First-principles data

- MgSb2Te4 in R-3m, temperature: 600, bands: hse06, carriers: holes, doping: 19: AMSET without the carriers' screening of phonons (r²SCAN's bands fitted to HSE06's, with spin-orbit coupling) p-type Seebeck coefficient S (10¹⁹ cm⁻³, 600 K, AMSET) 275 μV K⁻¹, p-type PF_max (AMSET, 600 K) 19.4 μW/(cm K²), doping-optimised p-type AMSET power factor along the most favourable axis at 600 K 21.1 μW/(cm K²), AMSET p-type PF_best/PF_worst at 600 K and the optimal doping for the best axis 1.1, maximum p-type thermoelectric figure of merit at 600 K (assumed κ$_L$) 0.29
- tetragonal NaBi$_3$ in No. 123: DFT-r2SCAN photon-energy span of the optically clear window above the lowest-lying plasmon mode 0.15 eV, energy width of the hyperbolic regime 0.35 eV, chroma 1, color coordinate L* 96, a* (+ red, − green) 0.00, b* color value (+ yellow, − blue) 1
- hexagonal BaPtSe$_3$ in No. 194: r²SCAN+rVV10 density ρ 7.18 g/cc, decomposition energy ΔE$_d$ (compound minus competing phases) 121 meV/atom, cohesive energy (E$_{coh}$) 4.39 eV per atom
- orthorhombic SrTmInO$_4$ in No. 26: DFT-r2SCAN saturation velocity (textbook estimate) 1.40 10⁵ m/s
- monoclinic BiMnO$_3$ in No. 15, temperature: 300: Boltzmann equation in PET-OMat, on a structure that the potential relaxed and DFT didn't average lattice thermal conductivity at 300 K from the Boltzmann transport equation with a machine-learned potential 1.66 W/(m·K), lattice thermal conductivity along the most conductive direction at 300 K from the Boltzmann transport equation with a machine-learned potential 2.14 W/(m·K), MLIP-BTE phonon thermal conductivity at 300 K, minimised over all directions 1.36 W/(m·K), ratio of largest to smallest principal lattice thermal conductivity at 300 K from the phonon Boltzmann equation with a machine-learnt potential 1.57, mean phonon thermal conductivity κ$_{ph}$ at 300 K for isotopically pure material (Boltzmann transport, machine-learned force field) 1.66 W/(m·K), mean ratio of phonon linewidth to phonon frequency at 300 K from the Boltzmann equation with MLIP force constants 5.87 %
- hexagonal WSe$_2$ in No. 187: r²SCAN with independent particles and HSE06's gap, where absorption reaches 1 per μm (remark: by direct transitions alone, 0.53 eV above the indirect gap) photon energy at which the absorption coefficient reaches 1 μm⁻¹ 2.24 eV
- orthorhombic Y$_2$BiTe$_4$(112) slab in No. 74: r²SCAN+rVV10 surface energy 0.45 J/m²
- trigonal Cd$_2$Sn$_2$GeTe$_3$SeS in No. 156: r²SCANh static dielectric constant 40.9
- monoclinic Cs$_2$TlP$_7$ in No. 9: r²SCAN+rVV10 total magnetic moment per atom 0.00 μB/atom
- orthorhombic CdP$_2$ in No. 20: HSEsol average volume per atom 23.1 Å³ per atom; vs experiment: CdP2 (Pna21): volume = 23.07 Å³/atom (diffraction)
- hexagonal LiMgB$_4$ in No. 191: DFT-r2SCAN total magnetic moment per atom 0.00 μB/atom
- InGaO3 in R-3, carriers: electrons: full matrix elements in PBEsol, on HSE06's bands μ$_e$ from full e–ph matrix elements 450 cm² V⁻¹ s⁻¹
- Hf2TaN3 in P63/mmc: DFT-r2SCAN average interband ε$_2$ from 800 to 2500 nm 45.2, mean absorption cross section per unit volume of a small sphere in water at wavelengths from 700 to 1350 nm 3.3 μm² per μm³, mean absorption cross section per unit volume of a small sphere in water at wavelengths from 400 to 700 nm 17.9 μm² per μm³
- CaRuIr in Imma: DFT-r2SCAN maximum atomic magnetic moment μ$_{max}$ 1.05 μB, μ_0M_s 0.29 T, magnitude of the spin polarization at the Fermi level 15 %, energy by which FM order is favored over the best competing order 8 meV per magnetic atom
- cubic AgHg$_3$(110) slab in No. 221: DFT-r2SCAN surface energy 0.24 J/m²
- pyrite-type ZnS$_2$: DFT-HSE06 static dielectric constant 15.7
- monoclinic PbSnGeTe$_3$ in No. 8: r²SCAN+rVV10 formation energy -0.25 eV per atom
- cubic Sc$_2$O in No. 227: DFT-r2SCAN calculated energy band gap 0.00 eV
- triclinic Ti$_3$O$_4$(TeO$_3$)$_2$ in No. 2: DFT-HSE06 calculated energy band gap 3.86 eV
- cubic Mg$_3$VS$_4$ in No. 221: r²SCAN+rVV10, with HSE06's ε∞ highest phonon frequency at Γ with the non-analytical term correction 392 cm-1
- monoclinic CsAlSeS in No. 14: DD-r²SCANH with spin-orbit coupling minimum direct energy gap less the fundamental gap with the dielectric-dependent hybrid DD-r²SCANH 0.00 eV
- tetragonal Sr$_4$TiTa$_3$O$_{12}$ in No. 123: r²SCAN, from the Fermi surface average plasma frequency ω$_p$ 4.15 eV
- BaMn2OTe2 in Imm2: r²SCAN+rVV10 calculated energy band gap 1.79 eV
- Ca2InTeO6 in P21/c: DFT-r2SCAN reflectance difference between polarizations at 633 nm 10 points, average interband ε$_2$ from 800 to 2500 nm 0.0, mean absorption cross section per unit volume of a small sphere in water at wavelengths from 700 to 1350 nm 7.1 μm² per μm³, mean absorption cross section per unit volume of a small sphere in water at wavelengths from 400 to 700 nm 6.8 μm² per μm³
- CrVO4-type TiSiO$_4$: DFT-r2SCAN density ρ 3.55 g/cc, decomposition energy ΔE$_d$ (compound minus competing phases) 139 meV/atom, cohesive energy (E$_{coh}$) 6.47 eV per atom
- tetragonal Zn$_2$GeP$_2$Te(116) slab in No. 119: r²SCAN+rVV10 valence band maximum below the vacuum level 5.40 eV
- orthorhombic MgP$_8$N$_{14}$ in No. 63, temperature: 300: DFT-r2SCAN r2SCAN BTE 4ph share of heat-carrying phonon scattering at T = 300 K 8.8 %, κ-weighted median phonon MFP (r2SCAN, BTE, 300 K) 31.0 nm
- CsK8Br in I4/mmm, (001) surface: r²SCAN+rVV10 surface energy 0.11 J/m²
- rhombohedral TiTaReOs in No. 166: DFT-r2SCAN total magnetic moment per atom 0.00 μB/atom
- Sr3LaSi8 in P-4m2, spin-orbit: if heavy: anisotropic Eliashberg theory in r²SCAN anisotropic Migdal–Eliashberg critical temperature T$_c$ (r²SCAN, SOC-corrected where applicable) 0.5 K
- orthorhombic Li$_2$MgAlBTe$_5$ in No. 20: B3LYP, of the electrons alone, at long wavelengths optical birefringence 0.093, optical index n 2.384
- trigonal MgZr$_2$N$_3$ in No. 164: DFT-r2SCAN calculated energy band gap 0.00 eV